Calculated properties

Calculations on BeNiAl3BO8 in Pmc21 with r2SCAN+U yield a compression modulus of 220 GPa.
With DFT (r2SCAN), we obtain for Nb12WO33 in C2 a formation enthalpy of -2.84 eV per atom.
With DFT (r2SCAN), we obtain for Mg3Ti4N2 in P6_3/mmc a calculated electronic band gap of 0.00 eV.
Calculations on LiCuAl2Se4 in I-4 with r2SCAN+rVV10 yield a total magnetic moment per atom of 0.00 Bohr magnetons per atom.
Calculations on the (001) surface of W5ReSi12 in Cmme with the study of adsorption in HSE06+D4 (starting from r2SCAN's structures) yield an E_ads(Cl) from HSE06+D4 of -1.33 eV.
Calculations on the (10-12) surface of ScMg2Rh3 in P-3m1 with DFT (r2SCAN) yield a surface energy of 1.77 J m-2.
With OFR2, we obtain for cubic zinc nitride a calculated electronic band gap of 0.00 eV. Experiment gives Zn3N2 (cubic anti-bixbyite, Ia-3) a band gap of 1.2 eV (film, optical transmittance and reflectance).
Calculations on ZnAl2P2S in Pca2_1 with derived from a search for surface states (r2SCAN) yield a surface-to-bulk band gap ratio (semilocal DFT) of 99 %.
With DFT (r2SCAN), we obtain for Ag2In7Ga3S16 in R3m a mass density of 4.72 g/cm^3 and a cohesive energy of 3.48 eV per atom.
With hybrid DFT (HSE06), we obtain for Th2TaVN6 in P2_1/c a calculated E_g (direct) of 0.51 eV.
With r2SCAN+rVV10, we obtain for MgZn2TeSe2 in P2_1 a formation enthalpy of -0.91 eV per atom.
With DFT (r2SCAN), we obtain for the (010) surface of Sc4Mg2HfTaAs8 in Cmmm a surface energy of 0.69 J m-2.
With DFT (r2SCAN), we obtain for NbMoAs2S4 in P2_1/c a mass density of 4.67 g/cm^3, an energy above the convex hull of competing phases of 36 meV per atom, a cohesive energy of 4.49 eV per atom and a Fermi-level density of states of 0.32 per eV per atom.
Calculations on Th2N in R-3m with DFT (r2SCAN) (remark: the magnetic order is undecided) yield a maximum local magnetic moment of 0.08 Bohr magnetons, a volume magnetization μ_0M of 0.12 T and a magnitude of the spin polarization at the Fermi level of 20 %.
Calculations on LiAlHf2N4 in Pc with DFT (r2SCAN) yield a mass density of 7.90 g/cm^3, an energy above the convex hull of competing phases of 149 meV per atom and a cohesive energy of 6.22 eV per atom.
Calculations on Rb2Cu2ZnSeS2 in Pnma with r2SCAN+rVV10 yield a formation enthalpy of -0.79 eV per atom.
Calculations on W7Re2B4C7 in P3m1 with DFT (r2SCAN) yield a mass density of 14.81 g/cm^3, an energy above the convex hull of competing phases of 12 meV per atom, a cohesive energy of 7.70 eV per atom and a Fermi-level density of states of 0.16 per eV per atom.
Calculations on Sc6PtCu26Al3 in P-4m2 with DFT (r2SCAN) yield a shear modulus μ of 59 GPa and an E of 156 GPa.
With r2SCANh, we obtain for KBa31Ti7PN32 in P1 a formation enthalpy of -0.98 eV per atom.
Calculations on Gd6CrO12 in R-3 with DFT (r2SCAN) (remark: the magnetic order is undecided) yield a total magnetic moment per atom of 0.00 Bohr magnetons per atom.
Calculations on KY2Bi20Cu12O24Se10 in Pmm2 with r2SCAN+rVV10 yield a cell volume per atom of 17.6 Å³ per atom.
Calculations on HgIn2Te2 in P2_1/m with r2SCAN+rVV10 yield a mass density of 7.55 g/cm^3, an energy above the convex hull of competing phases of 86 meV per atom, a cohesive energy of 2.47 eV per atom and a Fermi-level density of states of 0.35 per eV per atom.
With r2SCAN+rVV10, we obtain for HgSn6As18 in R-3m a formation enthalpy of -0.01 eV per atom.
With DFT (r2SCAN), we obtain for Y2SiO4S in Pbcm a compression modulus of 98 GPa.
Calculations on CsLiUSe3 in Cmcm with r2SCAN+rVV10 yield a mass density of 5.69 g/cm^3, an energy above the convex hull of competing phases of -34 meV per atom and a cohesive energy of 4.35 eV per atom.
With DFT (r2SCAN), we obtain for NiAu30ZnTl16As4P28 in Pm a formation enthalpy of -0.17 eV per atom.
With r2SCAN+U, we obtain for a neutral oxygen vacancy in SrLaNiTaO6 in Pc a M_tot(with vacancy) − M_tot(pristine) of 0.00 Bohr magnetons.
Calculations on a neutral selenium vacancy in RhAsSe in P2_1 with r2SCAN+rVV10 yield a M_tot(with vacancy) − M_tot(pristine) of 0.00 Bohr magnetons.
With r2SCAN+rVV10, we obtain for SrMgTe2 in Pnma a compression modulus of 36 GPa.
Calculations on CePmN2 in Fd-3m with DFT (r2SCAN) yield a compression modulus of 135 GPa.
Calculations on a neutral oxygen vacancy in Ta12MoO33 in C2 (in the oxygen-rich limit) with DFT (r2SCAN) yield an E_f of 4.99 eV.
With DFT (r2SCAN), we obtain for potassium metagallate (KGaO2) in I-42d a compression modulus of 69 GPa.